a (110) superlattice of perovskite SrTiO3 and CaTiO3, 1 and 1 cation planes in turn, stress-free, space group P42mc, pseudocubic axes a ≤ b / r²SCAN+rVV10 (remark: not checked against measurements) / lattice constant a: 3.845 Å / lattice constant b: 3.845 Å / lattice constant c: 3.901 Å / volume per formula unit: 57.69 Å³ / mean bond angle at the anions that join octahedra: 159.6 degrees
aluminum-doped TiO2 anatase (4 Al in place of titanium and 2 vacant oxygen sites in 12 formula units), one special quasirandom structure, stress-free, space group P1, axes of the ideal anatase cell ordered a ≤ b / r²SCAN+rVV10 (remark: not checked against measurements) / lattice constant a: 3.476 Å / lattice constant b: 3.796 Å / lattice constant c: 10.014 Å / volume per formula unit: 32.76 Å³ / largest deviation of a cell angle from 90°: 7.3 degrees
TaCoB2 (Pnma), axes b < a < c / r²SCAN / lattice constant a: 5.904 Å / lattice constant b: 3.138 Å / lattice constant c: 8.109 Å; vs experiment: a = 6.007 Å (quoted experiment, on the paper's own axes)
RhHg2 (P4/mmm) / GGA-PBEsol / lattice constant a: 4.562 Å / lattice constant c: 2.988 Å; vs experiment: a = 4.551, c = 2.998 Å (PtHg2 type)